1. Ba<sub>3</sub>O<sub>6</sub>Y<sub>2</sub> [No. 139]: DFT (r2SCAN) net spin moment 0.00 Bohr magnetons per atom
2. As<sub>2</sub>Cs<sub>4</sub>Mg<sub>3</sub>S<sub>2</sub> [No. 66]: HSE06+D3 net spin moment 0.00 Bohr magnetons per atom
3. As<sub>5</sub>Mg<sub>2</sub>Sn<sub>2</sub>Tl [No. 20]: r²SCAN+rVV10 net spin moment 0.00 Bohr magnetons per atom
4. BaRh2B2 [Fddd]: DFT (r2SCAN) net spin moment 0.00 Bohr magnetons per atom
5. AsO<sub>2</sub> [No. 62]: r²SCAN+rVV10 net spin moment 0.00 Bohr magnetons per atom
6. AlBr<sub>2</sub>Cs<sub>2</sub>LiTe<sub>2</sub> [No. 13]: r²SCAN+rVV10 net spin moment 0.00 Bohr magnetons per atom
7. C<sub>2</sub>In<sub>2</sub>Mo<sub>2</sub>Ti [No. 194]: DFT (r2SCAN) net spin moment 0.00 Bohr magnetons per atom
8. Cu3AlSiSe5 [Cc]: hybrid DFT (HSE06) net spin moment 0.00 Bohr magnetons per atom
9. AcLaN2 [Cm, no. 8]: r²SCAN+rVV10 net spin moment 0.00 Bohr magnetons per atom
10. As<sub>4</sub>Th<sub>3</sub> [No. 166]: r²SCAN+rVV10 net spin moment 0.00 Bohr magnetons per atom
11. ordered BaSr<sub>1.5</sub>Ca<sub>0.5</sub>B<sub>2</sub>O<sub>6</sub> [No. 10]: hybrid DFT (HSE06) net spin moment 0.00 Bohr magnetons per atom
12. HfNb<sub>5</sub>S<sub>8</sub> [No. 6]: DFT (r2SCAN) net spin moment 0.00 Bohr magnetons per atom
13. Br<sub>6</sub>K<sub>3</sub>Sc [No. 148]: r²SCAN+rVV10 net spin moment 0.00 Bohr magnetons per atom
14. Co<sub>12</sub>Ni<sub>17</sub> [No. 217]: DFT (r2SCAN) net spin moment 1.18 Bohr magnetons per atom
15. AlGa<sub>2</sub>Ge<sub>5</sub>Pt<sub>8</sub> [No. 6]: OFR2 net spin moment 0.00 Bohr magnetons per atom
16. LiSc3S4 [R-3m]: DFT (r2SCAN) net spin moment 0.00 Bohr magnetons per atom
17. AgZnMn4Se8 [F-43m]: DFT (r2SCAN) net spin moment 1.07 Bohr magnetons per atom
18. ordered K<sub>0.5</sub>Na<sub>0.5</sub>YZrO<sub>4</sub> [No. 113]: DFT (r2SCAN) net spin moment 0.00 Bohr magnetons per atom
19. C<sub>4</sub>Hf<sub>2</sub>TaW [No. 194]: DFT (r2SCAN) net spin moment 0.00 Bohr magnetons per atom
20. Gd<sub>15</sub>MoO<sub>24</sub> [No. 148]: hybrid DFT (HSE06) net spin moment 0.00 Bohr magnetons per atom
21. CoFe<sub>2</sub>Ge [No. 63]: DFT (r2SCAN) net spin moment 1.77 Bohr magnetons per atom; vs expt.: CoFe2Ge (F-43m): saturation moment per atom 1.35 μB (polycrystal, 5 K, SQUID magnetometry at 5 T)
22. Bi<sub>3</sub>Ga<sub>5</sub>O<sub>12</sub> [No. 230]: r²SCAN+rVV10 net spin moment 0.00 Bohr magnetons per atom
23. BeO<sub>7</sub>Pb<sub>2</sub>Si<sub>2</sub> [No. 136]: DFT (r2SCAN) net spin moment 0.00 Bohr magnetons per atom
24. GeO<sub>4</sub>RbY [No. 62]: r²SCAN+rVV10 net spin moment 0.00 Bohr magnetons per atom
25. Pd<sub>7</sub>Sn<sub>10</sub>Zr<sub>6</sub> [No. 21]: DFT (r2SCAN) net spin moment 0.00 Bohr magnetons per atom
26. AsHf<sub>3</sub>N<sub>3</sub> [No. 160]: DFT (r2SCAN) net spin moment 0.00 Bohr magnetons per atom
27. Al<sub>4</sub>Co<sub>3</sub>Li<sub>2</sub> [No. 139]: DFT (r2SCAN) net spin moment 0.00 Bohr magnetons per atom
28. CsRuS<sub>4</sub>Sc<sub>4</sub> [No. 166]: DFT (r2SCAN) (remark: the magnetic order is undecided) net spin moment 0.04 Bohr magnetons per atom
29. Mg<sub>6</sub>O<sub>8</sub>Zr [No. 225]: DFT (r2SCAN) net spin moment 0.00 Bohr magnetons per atom
30. Fe<sub>3</sub>Hg<sub>2</sub>Th [No. 191]: DFT (r2SCAN) net spin moment 0.00 Bohr magnetons per atom
31. AuIn [No. 194]: DFT (r2SCAN) net spin moment 0.00 Bohr magnetons per atom
32. As<sub>12</sub>CuMg<sub>8</sub>NiRh<sub>12</sub> [No. 221]: DFT (r2SCAN) net spin moment 0.00 Bohr magnetons per atom